DFT (LDA) gives VInTe4 (P-6m2) (spins ferromagnetic) (remark: doubtful) a volume of 25.6 Å³ per atom.

DFT (PBE) predicts that Pb2NaCsF6 (R3) has a bulk modulus of 32 GPa.

DFT (LDA) predicts that Ti8Al4CN3 (P2/m) (remark: doubtful: the average over energy may be far from the value at the Fermi level itself, and can even change the other way) has a density of states within about 0.4 eV of the Fermi level of 0.448 states/eV per atom.

DFT (r2SCAN) gives La4LuSc3O12 (P-1) (+3% shear strain between [010] and [100]) a mean electron mass of 1.45 electron masses.

SCAN gives marcasite-type ruthenium diantimonide (Pnnm) a volume of 21.1 Å³ per atom. Experiment gives it a volume of 21.05 Å³/atom (diffraction).

DFT (PBE) gives Heusler AlRu2Ti (Fm-3m) an energy of formation of -0.74 eV per atom.

PBE0@PBE predicts that Pb3TeO6 (P21/m) has a calculated band gap of 2.93 eV.

PBE+U gives VTl5F8 (R-3m) a lattice constant a of 7.720 Å and a lattice constant c of 18.90 Å.

DFT (r2SCAN) predicts that GeSc2S2Te2 (I-4m2) has a volume of 25.2 Å³ per atom.

r²SCANh predicts that moissanite-6H (silicon carbide) (started as P63mc (form 2)) has a calculated smallest direct gap of 4.182 eV. Experimentally, SiC (3C, F-43m) has a smallest direct gap of 6.0 eV (298 K).

GFN1-xTB (tight binding) predicts that Al6P5N (P31m) (+2.4% biaxial strain in the (0001) plane) has a volume of 20.5 Å³ per atom.

DFT (PBEsol) predicts that PdFe2Ru (P4/mmm) (-1.5% biaxial strain in the (100) plane) (remark: not the ground state) has a volume of 12.9 Å³ per atom.